Computed values

Co1 Fe1 Ni1 Pt1 (space group Pmmm) (+0.75% uniaxial strain along [010]) was studied in MACE-MPA-0 (machine-learned potential), where its ΔE vs. the undeformed cell equals 0.349 meV/atom and its axial stress under uniaxial loading (tensile positive) equals 1.172 GPa.

A sheet of Mg2SnSe6S was studied in r²SCAN+D3(BJ) (remark: doubtful), where its ionization potential (IP) equals 6.47 eV.

Within DFT (PBE), Ba2 Fe1 O6 Ti1 (space group P4/mmm) (on the lattice of Sr2TiFeO6) is found to have a density of states within about 0.2 eV of the Fermi energy of 0.182 states/eV per atom, a DOS spin polarization near E_F of -54.11 % and a max. atomic spin moment m_s of 2.647 Bohr magnetons.

Within DFT (PBEsol), As1 Cd2 Li2 N1 (space group R3m) (at 15 GPa) is found to have a V/N of 13.9 Å³ per atom.

Cd1 Hg1 Se1 Te1 (space group P3m1) was studied in Stillinger-Weber (force field), where its V/N equals 30.9 Å³ per atom.

tetragonal ZrOS (space group P4/nmm) was studied in HSE06@PBE, where its calculated minimum direct band gap equals 1.770 eV.

Cu10 Hg2 S13 Sb4 (space group I-42m) (+2% biaxial strain in the (001) plane) was studied in DFT (PBEsol), where its V/N equals 19.7 Å³ per atom.

MgZnO2 (space group Pmn21) (+1.6% biaxial strain in the (001) plane) was studied in HSE06@PBE, where its calculated bandgap energy equals 3.52 eV. Experimentally, Mg0.5Zn0.5O (alloy) has a band gap of 4.5 eV (film, metastable solid solution).

Within PBE+U, corundum-type Co4Nb2O9 is found to have a max. atomic spin moment m_s of 2.700 Bohr magnetons. In the lab, it shows an ordered moment of 3 μB (for Co, approximate, neutron diffraction).

Within DFT (PBE), As1 Pt1 Sr1 (space group P63/mmc) (-2.4% uniaxial strain along [1-100]) is found to have a minimum optical phonon frequency ω_min at the Γ point (imaginary modes negative) of 46.60 cm^-1.

Within DFT (PBE), Al3 C3 Ti1 (space group P63/mmc) (+2% biaxial strain in the (0001) plane, other dimensions held) is found to have a calculated bandgap energy of 0.00 eV.

Ge1 O8 Si1 Sn2 (space group I-4) was studied in DFT (PBE), where its E_f equals -1.71 eV per atom.

B3 Ru2 (space group P63/mmc) was studied in PW91, where its density of states within about 0.2 eV of the Fermi energy equals 0.199 states/eV per atom.

Pb2 S6 Sc1 Ta1 (space group Pmna) was studied in DFT (LDA) (remark: doubtful: it includes the strain energy of another functional's geometry), where its E_f equals -1.03 eV per atom.

ordered Si0.5Ge0.25Sn0.25 (space group Cm) (-0.5% biaxial strain in the (001) plane) was studied in DFT (PBEsol), where its density of states within about 0.4 eV of the Fermi energy equals 0.098 states/eV per atom, its ΔE vs. the undeformed cell equals 0.706 meV/atom and its average in-plane stress (tensile positive) equals -0.831 GPa.

Sn2OF2 (space group C2/m) was studied in DFT (LDA), where its calculated minimum direct band gap equals 2.474 eV.

A two-dimensional structure of Mo1 Se2 Te2 V1 (on the lattice of WMoSe2Te2) was studied in DFT (PBE) (remark: doubtful), where its workfunction equals 5.07 eV.

Within PET-OMat-S (machine-learned potential), Ba2AgAuBi2 (space group P-6m2) (-2% uniaxial strain along [0001]) is found to have a ΔE vs. the undeformed cell of 1.270 meV/atom and an axial stress under uniaxial loading (tensile positive) of -0.560 GPa.

Within DFT (PBE), Ni1 Pd1 Si2 (space group Pmn21) (-4.5% uniaxial strain along [010]) is found to have a longest Ni bond length in the first coordination shell of 2.851 Å and a mean transverse normal strain of 1.591 %.

Ge1 Hf1 N4 Pb2 (space group Cm) (+1% uniaxial strain along [100]) was studied in DFT (PBE), where its CBM effective mass equals 0.54 m_0.

Within DFT (PBE), zinc-blende silicon carbide (+1% uniaxial strain along [001]) is found to have a V/N of 10.6 Å³ per atom. Measurements on unstrained SiC (F-43m) find a volume of 10.35 Å³/atom (diffraction).

TaNbC2 (space group Cm) (+1% uniaxial strain along [001]) was studied in DFT (PBEsol), where its unit cell dimension a equals 16.32 Å, its b-axis length equals 3.138 Å, its cell length c equals 5.496 Å, its density ρ equals 11.21 g/cm^3, its average distance from each atom to its closest neighbor equals 2.217 Å and its shortest C–neighbor distance in the first coordination shell equals 2.210 Å.

ordered Al0.5In0.5N (space group Cm) was studied in DFT (PBE), where its m_h* (harmonic average over directions) equals 0.369 m_0.

Within optB86b-vdW, a two-dimensional structure of Mo1 S6 Ti1 W1 (-1% uniaxial strain in its plane, at right angles to a shortest lattice vector) is found to have a conduction band minimum below the vacuum level of 5.92 eV.